DFT results

At the r²SCAN level, Ca2GaNbO6 in No. 146 shows an atomic volume of 11.6 Å³ per atom. At the r2SCAN+rVV10 level, Br2Ge3I2Te in No. 5 shows an atomic volume of 31.5 Å³ per atom. According to r²SCAN, CuKS4Y2 in No. 63 has an atomic volume of 22.7 Å³ per atom. In experiments on it, the volume is 22.50 Å³/atom (diffraction). According to GGA-PBE, AuCGeMo2 in No. 156 has an atomic volume of 14.7 Å³ per atom. According to r²SCAN, Ba4Pd3Si5 in Pmm2 has an atomic volume of 25.6 Å³ per atom. According to r²SCAN, Hg2InNaO4 in No. 12 has an atomic volume of 15.7 Å³ per atom. At the r2SCAN+rVV10 level, Ca2NbO3N in P212121 shows an atomic volume of 13.4 Å³ per atom. According to r²SCAN, FeN3Y2 in No. 71 has an atomic volume of 12.6 Å³ per atom. According to r2SCAN+rVV10, As2CsNbO8 in No. 12 has an atomic volume of 17.2 Å³ per atom. At the HSE06 level, GaP3SnZn in No. 20 shows an atomic volume of 22.0 Å³ per atom. At the r²SCAN level, anti-Th3P4-type Sb3Y4 shows an atomic volume of 28.1 Å³ per atom. In experiments on Sb3Y4 (I-43d), the volume is 26.47 Å³/atom (diffraction). At the r2SCAN+rVV10 level, BaBiS2F in P21/m shows an atomic volume of 25.0 Å³ per atom. At the r²SCAN level, AgAl5Li2 in No. 123 shows an atomic volume of 16.1 Å³ per atom. According to rev-vdW-DF2, Cl2HgO2Pb2 in No. 12 has an atomic volume of 22.0 Å³ per atom. According to r²SCAN, NaCu2VS4 in P-42m has an atomic volume of 22.7 Å³ per atom. According to r2SCAN+rVV10, ordered La3In0.5Ga0.5 in No. 6 has an atomic volume of 32.1 Å³ per atom. At the r2SCAN+rVV10 level, lead tetrafluoride in No. 139 shows an atomic volume of 14.1 Å³ per atom. Experiment gives it a volume of 14.48 Å³/atom (diffraction). According to r²SCAN, LiS2Y in No. 166 has an atomic volume of 20.4 Å³ per atom. At the r²SCAN level, Hg2SbSr in No. 63 shows an atomic volume of 28.3 Å³ per atom. According to r²SCAN, Cl4NaTl in No. 88 has an atomic volume of 26.8 Å³ per atom. According to r²SCAN, ScTiMo2C4 in Pnnm has an atomic volume of 10.6 Å³ per atom. At the r2SCAN+rVV10 level, As2CaPb2 in No. 164 shows an atomic volume of 29.0 Å³ per atom. According to r2SCAN+rVV10, P2S6Ti in No. 146 has an atomic volume of 22.1 Å³ per atom. Measurements on P2S6Ti (Fdd2) find a volume of 24.13 Å³/atom (diffraction). At the r2SCAN+rVV10 level, S4Se2TiZr in No. 6 shows an atomic volume of 20.7 Å³ per atom.